TlYNbO2 (space group P3) by r2SCAN => magnetic moment per atom 0.00 μ_B/atom
CuCoCr2Te6 (space group Imma) by r2SCAN+rVV10 (remark: the magnetic order is undecided) => largest atomic magnetic moment 3.04 Bohr magnetons, saturation magnetisation μ_0M_s 0.25 T, spin polarization ratio at the Fermi energy (absolute value) 11 %, energy of the lowest non-ferromagnetic order relative to the ferromagnetic state 1 meV per magnetic atom
Ba₂CoO₄ (space group P2₁/c) by r2SCAN => volume per atom 16.9 Å³/atom [experiment: volume = 16.64 Å³/atom (293 K, diffraction)]
rock-salt BaSe (space group Fm-3m) by r2SCAN => volume per atom 36.7 Å³/atom [experiment: volume = 35.94 Å³/atom (diffraction)]
Li₂FeF₄ (space group Fdd2) by r2SCAN+U => E_form -2.85 eV per atom
CoSe2 (space group Pbca) by a Pourbaix diagram (r2SCAN, with tabulated energies of ions and oxides) => maximum percentage of non-O, non-H atoms lost to dissolution or gas evolution at pH 0 from −0.2 to 0.2 V 100 %, volume of O-bearing solid corrosion products normalised to the parent volume where the parent is least stable in the −0.2 to 0.2 V window at pH 0 0.00, worst-case Pourbaix instability (pH = 0, E = −0.2 to 0.2 V) 0.24 eV per atom
CuCoF₃ (space group P2₁/c) by r2SCAN+U (remark: the magnetic order is undecided) => largest atomic magnetic moment 2.63 Bohr magnetons, saturation magnetisation μ_0M_s 0.00 T, spin polarization ratio at the Fermi energy (absolute value) 0.00 %, energy of the lowest non-ferromagnetic order relative to the ferromagnetic state -12 meV per magnetic atom
Ca₂SnS₄ (space group P2/m) by r2SCAN+rVV10 => E_form -1.42 eV per atom
MnFeSn (space group Pnma) by r2SCAN (remark: the magnetic order is undecided) => largest atomic magnetic moment 3.62 Bohr magnetons, saturation magnetisation μ_0M_s 1.45 T, spin polarization ratio at the Fermi energy (absolute value) 26 %, energy of the lowest non-ferromagnetic order relative to the ferromagnetic state 2 meV per magnetic atom
BeTiN₂ (space group P4̄m2) by HSE06 => calculated minimum direct band gap 3.89 eV
FeHgSn2 (space group P-3m1) by r2SCAN (remark: the magnetic order is undecided) => largest atomic magnetic moment 2.67 Bohr magnetons, saturation magnetisation μ_0M_s 0.00 T, spin polarization ratio at the Fermi energy (absolute value) 11 %, energy of the lowest non-ferromagnetic order relative to the ferromagnetic state -3 meV per magnetic atom
Nb3Zn (space group Pm-3n) by r2SCAN => magnetic moment per atom 0.00 μ_B/atom
Nb2VO6 (space group P42/mnm) by r2SCAN+U => magnetic moment per atom 0.00 μ_B/atom
Cu₂NiSnS₄ (space group Fmm2) by r2SCAN => ρ_calc 4.68 g/cc, signed distance to the hull of all other phases (positive above) 25 meV/atom, cohesive energy (E_coh) 3.87 eV per atom, DOS at EF 0.17 per eV per atom
(101) alpha-TeO₂ surface (space group P4₁2₁2) by r2SCAN+rVV10 => E_surf 0.53 J/m²
CsInO₂ (space group I4̄2d) by AFQMC on cohesion (against r2SCAN) => ΔE_coh (AFQMC − DFT) 0.05 eV per atom